First-principles data

crystal; symmetry; case; functional; result; measured
Ni3TeO6; R3; -; DFT (PBEsol); "lattice parameter a 5.068 angstrom; lattice parameter c 13.75 angstrom; calculated density 6.511 g/cc; avg. NN distance rNN 1.987 angstrom; smallest first-neighbour distance of nickel 1.994 angstrom; longest Ni bond length in the first coordination shell 2.123 angstrom"; a = 5.106, c = 13.762 Å (295 K, X-ray powder diffraction)
ordered Mg0.1Cd0.1Zn0.8O; P3m1; -1% uniaxial strain along [1-100]; DFT (PBEsol); "lattice parameter a 3.245 angstrom; lattice parameter c 26.59 angstrom; calculated density 5.573 g/cc; avg. NN distance rNN 1.980 angstrom; smallest first-neighbour distance of oxygen 1.948 angstrom; longest O bond length in the first coordination shell 2.211 angstrom"; -
ordered Ta0.5Nb0.5RuCo; Imm2; -0.5% uniaxial strain along [010]; DFT (r2SCAN); "lattice parameter a 4.815 angstrom; cell length b 4.982 angstrom; lattice parameter c 6.944 angstrom; calculated density 11.84 g/cc; avg. NN distance rNN 2.562 angstrom; smallest first-neighbour distance of tantalum 2.827 angstrom"; -
GeSb2S4; -; isolated sheet; rev-vdW-DF2; "lattice parameter a 3.841 angstrom; avg. NN distance rNN 2.656 angstrom; thickness d from the bottommost to the topmost atom 10.06 angstrom; smallest first-neighbour distance of germanium 2.510 angstrom; longest Ge bond length in the first coordination shell 2.510 angstrom"; -
Ta4Pt3Ni9; P-6m2; -; DFT (PBE); "lattice parameter a 5.388 angstrom; lattice parameter c 8.514 angstrom"; -
TbMn6Sn4Ge2; P6/mmm; -; DFT (PBE); "lattice parameter a 5.347 angstrom; lattice parameter c 8.722 angstrom"; -
LuMn4Al8; I4/mmm; at 4 GPa; DFT (PBEsol); "lattice parameter a 8.606 angstrom; lattice parameter c 4.842 angstrom; calculated density 5.654 g/cc; avg. NN distance rNN 2.532 angstrom; smallest first-neighbour distance of aluminum 2.486 angstrom; longest Al bond length in the first coordination shell 3.102 angstrom"; -
HfSnO4; I41md; at 15 GPa; DFT (r2SCAN); "lattice parameter a 6.618 angstrom; lattice parameter c 6.348 angstrom; calculated density 8.628 g/cc; avg. NN distance rNN 2.014 angstrom; average distance from the Sn site to its 6 nearest neighbors 2.032 angstrom"; -